Cu3 Mg1 O4 (space group I4mm) by rev-vdW-DF2 => total magnetic moment per atom 0.1 μB/atom
Ni1 Pd1 (space group P-6m2), (10-10)-plane biaxial strain: +0.75% by AM05 => total magnetic moment per atom 0.5 μB/atom
As2 Co1 Mn1 Sr1 (space group I-4m2) by RPBE (remark: doubtful) => total magnetic moment per atom 0.3 μB/atom
S2 Se2 Sn1 V1 (space group P3m1) by PBE+D3(BJ) => total magnetic moment per atom 0.2 μB/atom
Co10 Fe3 Pt1 (space group P3m1), (0001)-plane biaxial strain: +1% by PBEsol => total magnetic moment per atom 1.7 μB/atom
C1 Mn1 Nb1 (space group Pnc2) by PBE => total magnetic moment per atom 0.5 μB/atom
Ni3 Pt1 (space group Pmmm), uniaxially strained by +2.4% along [010], zero transverse strain by LDA => total magnetic moment per atom 0.5 μB/atom; vs experiment: unstrained Ni0.75Pt0.25 (alloy): saturation moment per atom 0.44 μB
Co1 Ga2 Mn1 (space group Fm-3m) by LDA => total magnetic moment per atom 0.3 μB/atom; vs experiment: saturation moment per atom 0.335 μB (5 K, magnetometry)
tolbachite (CuCl$_2$) (space group C2/m), strained +4.5% in shear between [100] and [010] by r²SCAN => total magnetic moment per atom 0.0 μB/atom
cubic SrCoO$_3$, +1% biaxial strain in (001), no Poisson relaxation by RPBE => total magnetic moment per atom 0.5 μB/atom; vs experiment: unstrained SrCoO3 (cubic perovskite, Pm-3m): saturation moment per atom 0.5 μB
Co1 Fe2 Pd1 (space group Pmmm) by r²SCAN => total magnetic moment per atom 2.0 μB/atom
Cl6 Pb1 Ti1 (space group Pmma) by rVV10 => total magnetic moment per atom 0.0 μB/atom
FeCo4Ni (space group P3m1), -0.5% biaxial strain in the (0001) plane by PBEsol => total magnetic moment per atom 1.6 μB/atom
Co1 Fe1 Ni1 Pt1 (space group Pmmm), -1% [010] uniaxial strain by PBE => total magnetic moment per atom 1.4 μB/atom; vs experiment: unstrained Fe0.25Co0.25Ni0.25Pt0.25 (alloy, Fm-3m): saturation moment per atom 1.464 μB (magnetization isotherm at 50 K)
Nd2 O2 S1 (space group P-3m1) by PBEsol => total magnetic moment per atom 1.2 μB/atom
Ni4HCl (space group P2/m) by r²SCAN => total magnetic moment per atom 0.4 μB/atom
Li1 Mn4 O8 (space group R-3m) by PBE => total magnetic moment per atom 0.8 μB/atom
Co1 Cu1 (space group Pm-3m) by PBEsol => total magnetic moment per atom 0.7 μB/atom
O8 Ti1 V3 (space group Pmmm) by r²SCAN => total magnetic moment per atom 0.2 μB/atom
CrVO4-type PVO4 (space group Cmcm), spins ferromagnetic by rSCAN => total magnetic moment per atom 0.3 μB/atom
Cu1 O4 Zn3 (space group C2/m), (001)-plane biaxial strain: -1.5% by PBE => total magnetic moment per atom 0.1 μB/atom
Ag1 Fe1 Na2 O3 (space group P2$_1$/c) by r²SCAN => total magnetic moment per atom 0.0 μB/atom
MnPtAgPb (space group P-43m) by SCAN => total magnetic moment per atom 1.1 μB/atom
Ruddlesden–Popper Sr$_4$V$_3$O$_{10}$ by PBE => total magnetic moment per atom 0.0 μB/atom
TaVS5 (space group Pm), at 1 GPa by PBE => total magnetic moment per atom 0.0 μB/atom
Co1 Mn1 Sn1 (space group P6$_3$/mmc) by PBE => total magnetic moment per atom 1.2 μB/atom; vs experiment: saturation moment per atom 0.7 μB (Ni2In type)
Li2FeHfF8 (space group I-4) by PBE+U => total magnetic moment per atom 0.3 μB/atom
LaCoIn4 (space group Cmcm) by PBE => total magnetic moment per atom 0.0 μB/atom
Fe1 O3 Sc1 (space group R-3), lattice fixed to that of GaFeO$_3$ by PBEsol => total magnetic moment per atom 0.0 μB/atom
Mg3 Mn1 O6 Zn2 (space group P3m1), P3m1 site ordering, fraction of unlike pairs = 0% by HSE06 => total magnetic moment per atom 0.4 μB/atom
Ga8 Gd1 Ru4 (space group I4/mmm), +3% biaxial strain in (001), no Poisson relaxation by PBEsol => total magnetic moment per atom 0.5 μB/atom
N5 V2 Zr3 (space group Immm) by r²SCAN => total magnetic moment per atom 0.4 μB/atom